DFT results

[PET-OMAD-S (machine-learned potential)] NbP (P-6m2): isotropic shear modulus μ (Hill approximation) = 101.1 GPa, aggregate Young's modulus Y (VRH) = 254.5 GPa, single-crystal elastic constant C11 = 241.1 GPa, single-crystal elastic constant C12 = 106.7 GPa, single-crystal elastic constant C13 = 144.8 GPa, single-crystal elastic constant C33 = 355.5 GPa
[PET-MAD-S 1.6 (machine-learned potential)] MgHgSe2 (P-4m2): isotropic shear modulus μ (Hill approximation) = 15.56 GPa, aggregate Young's modulus Y (VRH) = 41.99 GPa, single-crystal elastic constant C11 = 72.46 GPa, single-crystal elastic constant C12 = 28.78 GPa, single-crystal elastic constant C13 = 40.26 GPa, single-crystal elastic constant C33 = 54.92 GPa
[PET-OMAD-S (machine-learned potential)] half-Heusler YPdBi: isotropic shear modulus μ (Hill approximation) = 41.15 GPa, aggregate Young's modulus Y (VRH) = 105.8 GPa, single-crystal elastic constant C11 = 134.5 GPa, single-crystal elastic constant C12 = 56.45 GPa, single-crystal elastic constant C44 = 42.62 GPa, ν (Hill average) = 0.286
[DFT-PBE] rock-salt NaBr: isotropic shear modulus μ (Hill approximation) = 11.27 GPa, aggregate Young's modulus Y (VRH) = 28.32 GPa, single-crystal elastic constant C11 = 38.57 GPa, single-crystal elastic constant C12 = 9.84 GPa, single-crystal elastic constant C44 = 9.57 GPa [lab value: shear modulus 11.6 GPa, Young's modulus 30 GPa (polycrystal, 298 K), C11 38.7 GPa (rock-salt, single crystal, 293 K), C12 10.29 GPa (300 K), C44 10.15 GPa (NaCl type, single crystal, 298 K, adiabatic)]
[MACE-MPA-0+D3(BJ) (machine-learned potential)] B3N2P (I-4m2) (remark: doubtful: it relaxed to a cell whose proportions differ from the given one's by over 8%): isotropic shear modulus μ (Hill approximation) = 137.1 GPa, aggregate Young's modulus Y (VRH) = 344.6 GPa, single-crystal elastic constant C11 = 392.5 GPa, single-crystal elastic constant C12 = 110.5 GPa, single-crystal elastic constant C13 = 179.7 GPa, single-crystal elastic constant C33 = 415.4 GPa
[GFN1-xTB (tight binding)] InGaAsP3 (P3m1): isotropic shear modulus μ (Hill approximation) = 15.26 GPa, aggregate Young's modulus Y (VRH) = 42.30 GPa, single-crystal elastic constant C11 = 104.9 GPa, single-crystal elastic constant C12 = 88.84 GPa, single-crystal elastic constant C13 = 24.17 GPa, single-crystal elastic constant C33 = 91.81 GPa
[DFT-PBEsol] Al4AsBi3 (P-4m2): isotropic shear modulus μ (Hill approximation) = 24.41 GPa, aggregate Young's modulus Y (VRH) = 62.64 GPa, single-crystal elastic constant C11 = 84.49 GPa, single-crystal elastic constant C12 = 24.07 GPa, single-crystal elastic constant C13 = 36.48 GPa, single-crystal elastic constant C33 = 69.83 GPa
[PET-MAD-S 1.6 (machine-learned potential)] VMoC (I-4m2): isotropic shear modulus μ (Hill approximation) = 98.00 GPa, aggregate Young's modulus Y (VRH) = 254.2 GPa, single-crystal elastic constant C11 = 493.4 GPa, single-crystal elastic constant C12 = 128.2 GPa, single-crystal elastic constant C13 = 115.5 GPa, single-crystal elastic constant C33 = 261.7 GPa
[DFT-PBEsol] BaAlGeH (P3m1), under 2 GPa pressure: isotropic shear modulus μ (Hill approximation) = 43.69 GPa, aggregate Young's modulus Y (VRH) = 105.1 GPa, single-crystal elastic constant C11 = 144.9 GPa, single-crystal elastic constant C12 = 35.95 GPa, single-crystal elastic constant C13 = 33.58 GPa
[DFT-PBEsol] AlBP2 (P3m1), [1-100] axis strained uniaxially by -1.5%: isotropic shear modulus μ (Hill approximation) = 72.97 GPa, aggregate Young's modulus Y (VRH) = 179.9 GPa, energy difference ΔE with respect to the unstrained lattice = 2.111 meV atom⁻¹, uniaxial stress σ (positive in tension) = -2.853 GPa, ν (Hill average) = 0.233, longitudinal wave velocity of the polycrystalline aggregate = 8.883 km/s
[PBE+D3(BJ)] brucite MgH2O2 (P-3m1), -0.5% uniaxial strain along [11-20]: isotropic shear modulus μ (Hill approximation) = 43.52 GPa, aggregate Young's modulus Y (VRH) = 104.4 GPa, energy difference ΔE with respect to the unstrained lattice = 0.129 meV atom⁻¹, uniaxial stress σ (positive in tension) = -0.770 GPa, ν (Hill average) = 0.200 [lab value: unstrained MgH2O2 (P-3m1): shear modulus 35.8 GPa (Brillouin elastic constants)]
[DFT-PBEsol] MgCdSe2 (R3m): isotropic shear modulus μ (Hill approximation) = 15.11 GPa, aggregate Young's modulus Y (VRH) = 41.17 GPa, single-crystal elastic constant C11 = 75.74 GPa, single-crystal elastic constant C12 = 40.34 GPa, single-crystal elastic constant C13 = 34.81 GPa
[PET-OMAD-S (machine-learned potential)] YScAl2N4 (R-3m): isotropic shear modulus μ (Hill approximation) = 125.2 GPa, aggregate Young's modulus Y (VRH) = 311.7 GPa, single-crystal elastic constant C11 = 390.9 GPa, single-crystal elastic constant C12 = 134.0 GPa, single-crystal elastic constant C13 = 81.41 GPa, single-crystal elastic constant C33 = 459.0 GPa
[PET-OMAD-S (machine-learned potential)] CdZnS2 (R3m): isotropic shear modulus μ (Hill approximation) = 23.78 GPa, aggregate Young's modulus Y (VRH) = 63.70 GPa, single-crystal elastic constant C11 = 100.2 GPa, single-crystal elastic constant C12 = 47.07 GPa, single-crystal elastic constant C13 = 44.92 GPa, single-crystal elastic constant C33 = 121.6 GPa
[PET-MAD-S 1.6 (machine-learned potential)] Ti4CN2 (I4/mmm): isotropic shear modulus μ (Hill approximation) = 138.8 GPa, aggregate Young's modulus Y (VRH) = 338.9 GPa, single-crystal elastic constant C11 = 428.2 GPa, single-crystal elastic constant C12 = 104.5 GPa, single-crystal elastic constant C13 = 94.91 GPa, single-crystal elastic constant C33 = 382.3 GPa
[DFT-PBE] antifluorite Li2O: isotropic shear modulus μ (Hill approximation) = 67.94 GPa, aggregate Young's modulus Y (VRH) = 158.6 GPa, single-crystal elastic constant C11 = 202.6 GPa, single-crystal elastic constant C12 = 17.98 GPa, single-crystal elastic constant C44 = 55.25 GPa, ν (Hill average) = 0.168 [lab value: Young's modulus 140 GPa (ceramic), C11 202 GPa (300 K, inelastic neutron scattering), C12 21.5 GPa (300 K, inelastic neutron scattering), C44 67 GPa]
[PET-OMAD-S (machine-learned potential)] cubic LuH2: isotropic shear modulus μ (Hill approximation) = 98.33 GPa, aggregate Young's modulus Y (VRH) = 226.9 GPa, single-crystal elastic constant C11 = 236.4 GPa, single-crystal elastic constant C12 = 45.57 GPa, single-crystal elastic constant C44 = 100.3 GPa, ν (Hill average) = 0.154
[PET-OMAD-S (machine-learned potential)] RuCoGa2 (P4/mmm): isotropic shear modulus μ (Hill approximation) = 87.45 GPa, aggregate Young's modulus Y (VRH) = 227.6 GPa, single-crystal elastic constant C11 = 271.6 GPa, single-crystal elastic constant C12 = 153.6 GPa, single-crystal elastic constant C13 = 142.8 GPa, single-crystal elastic constant C33 = 299.1 GPa
[MACE-MPA-0+D3(BJ) (machine-learned potential)] rock-salt CaS: isotropic shear modulus μ (Hill approximation) = 41.12 GPa, aggregate Young's modulus Y (VRH) = 100.5 GPa, single-crystal elastic constant C11 = 139.4 GPa, single-crystal elastic constant C12 = 20.53 GPa, single-crystal elastic constant C44 = 32.01 GPa, ν (Hill average) = 0.222
[MACE-MPA-0+D3(BJ) (machine-learned potential)] YAlN2 (P3m1): isotropic shear modulus μ (Hill approximation) = 38.06 GPa, aggregate Young's modulus Y (VRH) = 104.7 GPa, single-crystal elastic constant C11 = 201.5 GPa, single-crystal elastic constant C12 = 102.6 GPa, single-crystal elastic constant C13 = 106.4 GPa, single-crystal elastic constant C33 = 236.8 GPa
[MACE-MPA-0 (machine-learned potential)] ZrTaB2 (P4/mmm): isotropic shear modulus μ (Hill approximation) = 130.8 GPa, aggregate Young's modulus Y (VRH) = 328.1 GPa, single-crystal elastic constant C11 = 383.1 GPa, single-crystal elastic constant C12 = 192.2 GPa, single-crystal elastic constant C13 = 91.97 GPa, single-crystal elastic constant C33 = 484.7 GPa
[PET-OMAD-S (machine-learned potential)] VZn3 (Pm-3m), under 8 GPa pressure: isotropic shear modulus μ (Hill approximation) = 80.42 GPa, aggregate Young's modulus Y (VRH) = 208.4 GPa, single-crystal elastic constant C11 = 243.3 GPa, single-crystal elastic constant C12 = 133.8 GPa, single-crystal elastic constant C44 = 104.1 GPa, ν (Hill average) = 0.296
[PET-OMAD-S (machine-learned potential)] GeSi3 (P3m1): isotropic shear modulus μ (Hill approximation) = 48.32 GPa, aggregate Young's modulus Y (VRH) = 121.4 GPa, single-crystal elastic constant C11 = 150.7 GPa, single-crystal elastic constant C12 = 55.41 GPa, single-crystal elastic constant C13 = 38.24 GPa, single-crystal elastic constant C33 = 181.4 GPa
[PET-OMAD-S (machine-learned potential)] fluorite CdF2 (Fm-3m), under 2.5 GPa pressure: isotropic shear modulus μ (Hill approximation) = 29.61 GPa, aggregate Young's modulus Y (VRH) = 81.97 GPa, single-crystal elastic constant C11 = 187.2 GPa, single-crystal elastic constant C12 = 83.15 GPa, single-crystal elastic constant C44 = 19.93 GPa, ν (Hill average) = 0.384 [lab value: CdF2 (Fm-3m) at ambient pressure: shear modulus 33 GPa; CdF2 (cubic, Fm-3m) at ambient pressure: C44 21.8 GPa; CdF2 (fluorite, Fm-3m) at ambient pressure: C11 184 GPa (single crystal, 295 K), C12 66.2 GPa (single crystal, 295 K), Poisson's ratio 0.36 (295 K, Hill average of single-crystal constants, ultrasonic pulse)]